PBEsol gives a (11-20) slab of TaNbN2 (space group P-6m2) (slab thickness = 10.3 Å) a calculated VBM–CBM gap of 0.00 eV.

Measurements on bulk MgO (Fm-3m) find a band gap of 7.77 eV. PBEsol gives a (110) slab of magnesium oxide (space group Fm-3m) (slab thickness = 6.0 Å) a calculated VBM–CBM gap of 2.02 eV.

When bulk Ga2O3 (β, C2/m) is measured, the optical gap is 4.7 eV (single crystal, (100) face, UV transmission). HSE06@PBE predicts that a (100) slab of beta-gallium(III) oxide (space group C2/m) (slab thickness = 18.2 Å) has a calculated VBM–CBM gap of 3.66 eV.

When bulk Sn (α) is measured, the band gap is 0.0 eV (300 K, direct). LDA gives a (111) slab of fcc tin (slab thickness = 13.7 Å) a calculated VBM–CBM gap of 0.00 eV.

PBE0 predicts that TiPtSi (space group F-43m) has a calculated VBM–CBM gap of 2.39 eV.

As measured, bulk BN (hexagonal, P63/mmc) has a band gap of 5.9 eV. HSE06@PBE predicts that a (11-20) slab of w-boron nitride (slab thickness = 5.1 Å) has a calculated VBM–CBM gap of 5.43 eV.

HSE06@PBE gives a (010) slab of Zn4S3Se (space group Cm) (slab thickness = 9.8 Å) a calculated VBM–CBM gap of 3.22 eV.

Measurements on LaAlO3 (R-3c) find a band gap of 5.5 eV (rhombohedral perovskite, single crystal, 300 K, VUV optical absorption). PBE+D3 predicts that rhombohedral LaAlO3 (space group R-3c) has a calculated VBM–CBM gap of 4.02 eV.

Experimentally, NaNbO3 (Pbcm) has a band gap of 3.48 eV. HSE06@PBE predicts that ilmenite-type sodium niobate (space group R-3) has a calculated VBM–CBM gap of 6.12 eV.

HSE06@PBE gives a slab model of the (100) surface of PdPtS2 (approximately 9 Å in thickness, {101}-oriented in the parent tetragonal frame, selenium in place of the outermost sulfur) a calculated VBM–CBM gap of 0.86 eV.

WC gives a (11-20) slab of silicon dicarbide (space group P-3m1) (slab thickness = 5.8 Å) a calculated VBM–CBM gap of 0.00 eV.

PBEsol predicts that a (101) slab of LaMn2Si2 (space group I4/mmm) (slab thickness = 7.4 Å) has a calculated VBM–CBM gap of 0.00 eV.

In the lab, bulk SrB6 (cubic hexaboride (CaB6 type), Pm-3m) shows a band gap of 1.0 eV (20 K, ARPES). HSE06 predicts that a (110) slab of strontium hexaboride (space group Pm-3m) (slab thickness = 11.8 Å) has a calculated VBM–CBM gap of 0.00 eV.

PBEsol predicts that a (010) slab of NbW2Mo2 (space group Fmmm) (slab thickness = 6.7 Å) has a calculated VBM–CBM gap of 0.00 eV.

PW91 gives a slab model of the (001) surface of Cu3Al2 (approximately 10 Å in thickness, {103}-oriented in the parent tetragonal frame, cobalt in place of the outermost aluminum) a calculated VBM–CBM gap of 0.00 eV.

HSE06@PBE gives a (110) slab of antifluorite sodium selenide (slab thickness = 9.7 Å) a calculated VBM–CBM gap of 2.85 eV.

When GaSe (R3m) is measured, the band gap is 2.3 eV (film, doped, 3 layers, 77 K, Scanning tunnelling spectroscopy). LDA (VWN) gives a nanosheet of γ-gallium selenide (1L) a calculated VBM–CBM gap of 1.88 eV.

LAK predicts that a (11-20) slab of Cs2PtC2 (space group P-3m1) (slab thickness = 11.5 Å) has a calculated VBM–CBM gap of 0.87 eV.

PBE+D3(BJ) predicts that a nanosheet of Bi3SbTe6 (space group Pm) (1L) has a calculated VBM–CBM gap of 0.93 eV.

HSE03 predicts that a sheet of Hf2S2SeTe has a calculated VBM–CBM gap of 0.43 eV.

PBE+D3(BJ) predicts that Lu4AlGa3O12 (space group R3) has a calculated VBM–CBM gap of 3.03 eV.

Measurements on Zn0.40Cd0.60Te (alloy, F-43m) find a band gap of 1.84 eV (film, 4.5 K, exciton photoluminescence plus binding energy). mBJ gives Cd3Zn2Te5 (space group Imm2) a calculated VBM–CBM gap of 1.89 eV.

In the lab, bulk PtGe (B31, Pnma) shows a band gap of 0 eV (a metal, no gap). LDA predicts that the (001) surface of MnP-type PtGe (space group Pnma) (12.2 Å film) has a calculated VBM–CBM gap of 0.00 eV.

Experiment gives bulk AlN (zincblende, F-43m) a band gap of 5.34 eV. HSE06@PBE predicts that a (110) slab of cubic aluminum nitride (space group F-43m) (slab thickness = 9.3 Å) has a calculated VBM–CBM gap of 3.93 eV.